Simulation summary

Formula  Space group  System  Theory  Remark  Result  measured
trigonal CdZn5S4Se2  P3m1  -  DFT-PBEsol  -  calculated smallest direct gap 1.338 eV  -
Ge2BO3Br  P321  -  DFT-r2SCAN  -  density 4.001 g/cm³; mean distance to the nearest neighbour 1.825 Å; lattice constant a 4.654 Å; lattice constant c 6.284 Å; mean distance from the Ge site to its 3 nearest neighbours 2.049 Å  -
sphalerite-type cadmium(II) selenide  -  -3% uniaxial strain parallel to [110]  SevenNet-l3i5 (machine-learned potential)  -  energy relative to the unstrained cell 3.424 meV/atom; uniaxial stress, positive in tension -1.221 GPa  -
orthorhombic RuRh3  Cmmm  -  DFT-HSE06  -  lowest optical phonon at the zone centre (negative if imaginary) 127.0 cm⁻¹  -
iron pyrite (ferrous disulfide)  -  under 15 GPa  DFT-r2SCAN  without LO-TO splitting  highest zone-center phonon frequency 495 cm-1  FeS2 (pyrite, cubic, Pa-3) at ambient pressure: highest zone-centre phonon = 430 cm⁻¹ (single crystal, 300 K, micro-Raman)
cubic NaAg3SiSe4  P-43m  -  DFT-r2SCAN  -  formation energy -0.35 eV/atom  -
cubic MnRuNiAl  F-43m  +2.25% uniaxial strain parallel to [001]  WC  -  density of states within about 0.2 eV of the Fermi level 0.680 states/eV per atom; mean Fermi velocity 1.538 10⁵ m/s; spin polarisation near the Fermi level 68.64 %; largest spin moment on one atom 3.040 μB  -
monoclinic SrTa2S5O  Cm  +2% uniaxial strain parallel to [001]  DFT-PBEsol  -  volume 21.8 Å³/atom  -
rhombohedral ZnHfN2  R-3m  -  DFT (LDA)  -  volume 10.7 Å³/atom  -
monoclinic tin dibromide (SnBr2)  C2/m  constrained to the SnCl2 lattice  r2SCAN+rVV10  -  lowest optical phonon at the zone centre (negative if imaginary) 36.58 cm⁻¹  -
orthorhombic SnGe2C  Pmm2  -  DFT-HSE06  -  density of states within about 0.4 eV of the Fermi level 0.205 states/eV per atom  -
tetragonal HfRhPtZn  I-4m2  -  WC  -  density of states within about 0.2 eV of the Fermi level 0.282 states/eV per atom; mean Fermi velocity 7.353 10⁵ m/s  -
α-KrF2  I4/mmm  at 2 GPa  HSE06+D3  -  lowest optical phonon at the zone centre (negative if imaginary) 155.9 cm⁻¹  -
hexagonal TaTiCN  P-6m2  -  PBEsol+SOC  -  net magnetic moment 0.05 μB/atom  -
cubic TiFeCoSi  F-43m  (001) in-plane biaxial strain of +1.5%  DFT-HSE06  -  density of states within about 0.2 eV of the Fermi level 0.170 states/eV per atom; spin polarisation near the Fermi level 99.99 %; largest spin moment on one atom 0.957 μB  -
orthorhombic CGe3Si6  Imm2  -  DFT-PBEsol  without LO-TO splitting  highest zone-center phonon frequency 519 cm-1  -
rhombohedral Cd4ZnS2Te3  R3m  -  PET-MAD-S 1.6 (machine-learned potential)  -  elastic constant C44 14.61 GPa; Poisson's ratio (Hill average) 0.339; longitudinal speed of sound in a polycrystal 3.562 km/s; transverse speed of sound in a polycrystal 1.757 km/s; elastic Debye temperature 189.7 K  -
orthorhombic Co3Al2Ge2  Immm  (100) in-plane biaxial strain of +0.5%  DFT-PBEsol  -  calculated band gap 0.00 eV  -
orthorhombic K2PdSe2  Cmc2_1  constrained to the K2PdS2 lattice  DD-RSH-CAM  -  calculated smallest direct gap 3.091 eV  -
tetragonal CaCuTeF  P4/nmm  (001) in-plane biaxial strain of +1.5%  LAK  -  energy relative to the unstrained cell 1.822 meV/atom; mean in-plane stress, positive in tension 1.237 GPa  -
orthorhombic Cu2SnSiO6  Pmm2  [100]–[010] shear strain: +2.25%  SCAN  not the ground state  net magnetic moment 0.20 μB/atom  -
trigonal RhPtNiAl3  P3m1  -  MACE-MPA-0 (machine-learned potential)  -  volume 13.5 Å³/atom  -
hexagonal Cr2AlB  P6_3/mmc  -0.8% uniaxial strain parallel to [11-20]  optB86b-vdW  -  calculated band gap 0.00 eV  -
cubic V6PdSb  Pm-3  -  DFT-r2SCAN  -  formation energy -0.15 eV/atom  -